Simulation summary

Within HSE06@PBE, Ga2AlP2N (Cm) is found to have a calculated band-gap energy of 1.17 eV. Within DFT-PBEsol, rock-salt ScBi (Fm-3m) is found to have a Poisson's ratio ν_H in the Hill approximation of 0.285, a polycrystalline longitudinal sound velocity of 3.654 km s⁻¹, a v_t (polycrystal) of 2.002 km s⁻¹ and a Debye temperature Θ_D from the average sound velocity of 223.7 K. Experiment gives MgBe2N2 (P-3m1) a volume of 7.70 Å³/atom (diffraction). MgBe2N2 (P-3m1) was studied in TPSS, where its volume equals 7.7 Å³/atom. Within PET-MAD-S 1.6 (machine-learned potential), FLi2 (P-3m1) is found to have a formation energy of -2.03 eV per atom. Ru2Si2Y (I4/mmm) was studied in PET-OMAD-S (machine-learned potential), where its elastic modulus C44 equals 69.35 GPa, its Poisson's ratio ν_H in the Hill approximation equals 0.290, its polycrystalline longitudinal sound velocity equals 5.861 km s⁻¹, its v_t (polycrystal) equals 3.190 km s⁻¹ and its Debye temperature Θ_D from the average sound velocity equals 418.4 K. Within DFT-PBEsol, hexagonal nickel monoselenide (P63/mmc) is found to have an intrinsic resistivity at 300 K of 25.7 micro-ohm cm. Within DFT-PBEsol, Al3Co2Ir (P-3m1) is found to have an alloy formation enthalpy from the Pm-3m parent compounds CoAl and IrAl of 6.169 meV per atom. Within MACE-MPA-0+D3(BJ) (machine-learned potential), rutile tin(IV) oxide (P42/mnm) (-3% biaxial strain in the (001) plane, other dimensions held) is found to have a lowest optical phonon frequency at Γ (imaginary shown as negative) of -48.43 cm-1. Within DFT-PBEsol, BaAgTeF (P4/nmm) is found to have a m_h* (harmonic average over directions) of 0.447 m0, a Hill shear modulus of 18.02 GPa, a polycrystalline Young's modulus (Hill) of 48.14 GPa, an elastic modulus C11 of 93.50 GPa and an elastic modulus C12 of 29.17 GPa. In the lab, HgS (P3221) shows a bulk modulus of 19.4 GPa (powder, high-pressure X-ray diffraction to 20 GPa). Within DFT-PBEsol, β-mercury(II) sulfide (F-43m) (at 1 GPa) is found to have a bulk modulus B of 65 GPa. B2 MgPd was studied in DFT-PBE, where its density of states N(E) averaged over approximately E_F ± 0.2 eV equals 0.448 states/eV per atom and its avg. Fermi velocity v_F equals 7.886 10⁵ m/s. Within PET-OMAD-S (machine-learned potential), P2Rh2Sr (I4/mmm) is found to have a bulk modulus B of 82 GPa. Within DFT-PBE, ordered Sc0.5In0.5N (P3m1) (+1.2% biaxial strain in the (0001) plane) is found to have a volume of 15.4 Å³/atom. Within MACE-MPA-0 (machine-learned potential), hcp lutecium (+3% biaxial strain in the (0001) plane) is found to have a lowest optical phonon frequency at Γ (imaginary shown as negative) of 55.65 cm-1. Within DFT-PBEsol, LaRh2Si2 (I4/mmm) is found to have a density of states N(E) averaged over approximately E_F ± 0.2 eV of 0.522 states/eV per atom, a Hill shear modulus of 86.08 GPa, a polycrystalline Young's modulus (Hill) of 215.2 GPa, an elastic modulus C11 of 246.6 GPa, an elastic modulus C12 of 123.8 GPa and an elastic modulus C13 of 95.63 GPa. Within HSE06@PBE, ordered In0.5Al0.5P0.5As0.5 (P3m1) (-0.75% biaxial strain in the (0001) plane) is found to have a calculated smallest direct gap of 2.005 eV. When CuPd (Pm-3m) is measured, the volume is 13.34 Å³/atom (diffraction). Within DFT-r2SCAN, CsCl-type CuPd is found to have a volume of 13.2 Å³/atom. cubic spinel zinc thioindate (on the lattice of CdIn2S4) was studied in DFT-PBEsol, where its conduction-band effective mass equals 0.09 m0. Within DFT-r2SCAN, calcium carbodiimide (R-3m) (at 20 GPa) is found to have a calculated band-gap energy of 3.88 eV. Within PW91, Co6MoNb (P-6m2) is found to have a density of states N(E) averaged over approximately E_F ± 0.2 eV of 0.972 states/eV per atom. Within DFT-PBE, InW (Pm-3m) (remark: doubtful: it includes the strain energy of another functional's geometry) is found to have a ΔE_mix vs. Im-3m W and Im-3m In of 1032 meV per atom. Within DFT-PBE, CNbSiW (P3m1) is found to have a volume of 13.3 Å³/atom. Within PET-OMAD-S (machine-learned potential), CSi7 (P3m1) is found to have a bulk modulus B of 99 GPa. Experiment gives unstrained ZnO (P63mc) a C13 of 105.1 GPa (single crystal) and a Poisson's ratio of 0.345 (isotropic average of measured elastic constants). Experiment gives unstrained ZnO (wurtzite, P63mc) a C33 of 209.5 GPa (298 K) and a C44 of 44 GPa (298 K). wurtzite zinc monoxide (+1.2% biaxial strain in the (0001) plane) was studied in DFT-PBEsol, where its elastic modulus C13 equals 105.2 GPa, its elastic modulus C33 equals 193.6 GPa, its elastic modulus C44 equals 37.58 GPa, its energy relative to the unstrained structure equals 1.735 meV per atom, its average of the two in-plane principal stresses (tension taken as positive) equals 2.537 GPa and its Poisson's ratio ν_H in the Hill approximation equals 0.368.